Simulation summary

Compound  Symmetry  System  Method  Remark  Result  observed
Sn2S3Se  P-1  -  PET-MAD-S 1.6+D3(BJ) (machine-learned potential)  -  mean atomic volume 23.9 Å³/atom  -
CdAt2  R-3m  -  r²SCAN+rVV10+SOC  -  conduction-band effective mass 0.11 m₀  -
ordered Cs0.5K0.5HBr2  I422  -  GGA-PBEsol  doubtful  harmonic mean of the directional hole effective masses 1.039 m₀  -
ZnSi2O5  C2/c  -  GGA-PBEsol  -  conduction-band effective mass 0.40 m₀  -
CsCdInCl6 (cesium cadmium indium chloride)  P312  -  GGA-PBEsol  -  total (electronic + ionic) dielectric constant 6.5  -
Cr-Ru-Rh compound CrRu2Rh6  C2/m  (001)-plane biaxial strain: +2.4%  PBEsol+DMFT  -  max. long-lived d moment (PM state) 0.558 μ_B; instantaneous d-shell moment (maximum over sites) 2.215 μ_B; quasiparticle mass enhancement factor m*/m_b 1.265  -
C6H9InF3NO  P21/c  -  vdW-DF-C09  -  mean atomic volume 9.7 Å³/atom  -
Ba2ScNbO6 (barium scandium niobium oxide)  Amm2  (010)-plane biaxial strain: -4.5%  GGA-PBEsol  -  lowest optical-branch frequency at the BZ center (negative for an imaginary mode) 80.69 cm^-1  -
Li2SrSe2 (lithium strontium selenide)  P-3m1  -  WC  -  calculated lowest direct band-gap energy E_dir 3.066 eV  -
C12H12S4  P21/c  at 2 GPa  TASK  doubtful  conduction-band effective mass 6.56 m₀  -
HfPdAs (hafnium palladium arsenide)  P-62m  -  LDA  -  average DOS within approximately ±0.2 eV of the Fermi level 0.581 states/eV per atom  -
Ca-Rh compound Ca8Rh  Fm-3m  -  GGA-PBEsol  -  arithmetic mean of the Voigt and Reuss shear moduli 8.84 GPa; Hill-averaged Young's modulus 23.06 GPa; C11 26.89 GPa; C12 15.89 GPa; C44 12.16 GPa; ν (Hill average) 0.303  -
Ni-Pt-Cu compound NiPt2Cu4  R3m  -  GGA-PBEsol  -  mean atomic volume 12.6 Å³/atom  -
V2GaS4 (vanadium gallium sulfide)  I41/amd  +1% strain applied along the [110] axis  r²SCAN  -  mean atomic volume 18.3 Å³/atom  -
In3B3N4P2  P3m1  -  rev-vdW-DF2  -  average DOS within approximately ±0.4 eV of the Fermi level 0.147 states/eV per atom  -
BaLaAlS4 (barium lanthanum aluminum sulfide)  P21/m  -  PET-MAD-S 1.6 (machine-learned potential)  -  lowest optical-branch frequency at the BZ center (negative for an imaginary mode) -37.70 cm^-1  -
K3ClBr2  P-3m1  -  MACE-MPA-0+D3(BJ) (machine-learned potential)  -  C44 12.69 GPa; ν (Hill average) 0.278; longitudinal sound speed in the polycrystalline material 3.345 km s⁻¹; transverse sound velocity v_t of the polycrystalline aggregate 1.854 km s⁻¹; θ_D^el 190.0 K  -
Sr-Sc-Pt compound Sr3ScPt4  P4/mmm  -  SevenNet-0 (machine-learned potential)  -  arithmetic mean of the Voigt and Reuss shear moduli 15.96 GPa; Hill-averaged Young's modulus 43.85 GPa; C11 71.97 GPa; C12 48.99 GPa; C13 46.75 GPa; C33 95.12 GPa  -
Nb4Re  I4/m  -  TM  -  average DOS within approximately ±0.2 eV of the Fermi level 0.850 states/eV per atom  -
MnCuGa2  P4/mmm  -  MS2  -  net magnetization 0.64 Bohr magnetons per atom  -
Ba3V2O8 (barium orthovanadate)  R-3m  +2% equibiaxial strain in (0001), other strain components zero  GGA-PBEsol  -  calculated E_gap 3.67 eV  unstrained Ba3V2O8 (R-3m): optical gap 3.57 eV (powder, diffuse reflectance edge)
CSe2  Pa-3  -  PET-OMat-S (machine-learned potential)  doubtful: it includes the strain energy of another functional's geometry  E_f 1.54 eV/atom  -
Hf-Hg-Al compound Hf5Hg4Al  P4/mmm  lattice parameters set to Hf5Zn4Al values  GGA-PBEsol  -  average DOS within approximately ±0.2 eV of the Fermi level 0.587 states/eV per atom  -
CsRbNiC2 (cesium rubidium nickel carbide)  P-6m2  lattice parameters set to CsRbPtC2 values  HSE  -  calculated E_gap 1.87 eV  -